At the MACE-MPA-0+D3(BJ) (machine-learned potential) level, CaLu₂ZrO₆ (R3, rhombohedral) shows an atomic volume of 13.6 Å³ per atom.
At the DFT (PBEsol) level, PbCdSTe (R3m, rhombohedral) (under 1 GPa pressure) shows an atomic volume of 25.8 Å³ per atom.
At the PET-OMat-S (machine-learned potential) level, Ti₂AlN MAX phase shows an atomic volume of 13.3 Å³ per atom.
At the DFT (r2SCAN) level, In₈P₃Sb₅ (P3m1, trigonal) shows an atomic volume of 31.5 Å³ per atom.
At the DFT (r2SCAN) level, Pt₇In₃ (C2/m, monoclinic) (under 10 GPa pressure) shows an atomic volume of 15.8 Å³ per atom.
According to GFN1-xTB (tight binding), Ru has an atomic volume of 14.1 Å³ per atom. Measurements on Ru (P63/mmc) find a volume of 13.57 Å³/atom (diffraction).
At the AM05 level, KNaPH (P3m1, trigonal) (+3% [11-20] uniaxial strain) shows an atomic volume of 23.5 Å³ per atom.
At the BEEF-vdW level, Ca₂NbO₄ (I4/mmm, tetragonal) shows an atomic volume of 13.9 Å³ per atom.